As measured, SrRuO3 (Pnma) has an ordered moment of 1.4 μB (for Ru, neutron powder diffraction). Calculations on SrRuO₃ (SRO) in P4/mmm, no. 123 with DFT (PBEsol) yield a mean density of states in a window of roughly ±0.4 eV centred on E_F of 0.660 states/eV per atom and a maximum local spin moment of 1.020 Bohr magnetons.